Computed values

| Compound | Symmetry | Theory | Average volume per atom [Å³ per atom] | measured |
|---|---|---|---|---|
| Ga2MgTe2Se2 | P1, no. 1 | r2SCAN | 29 | - |
| SnMgGeO5 | C2/c, no. 15 | r2SCAN | 13 | - |
| CuPd3H2 | R-3m, no. 166 | r2SCAN | 10 | - |
| ScOI | P4/nmm | optB86b-vdW | 21 | - |
| LiK2OCl | P4/mmm, no. 123 | r²SCAN+rVV10 | 21 | - |
| Li5NiN2 | Pmmm | r2SCAN | 10 | - |
| BeRhCoTi | F-43m, no. 216 | r2SCAN | 12 | - |
| IrTe | R-3m, no. 166 | r2SCAN | 23 | IrTe (P63/mmc): volume = 18.09 Å³/atom (diffraction) |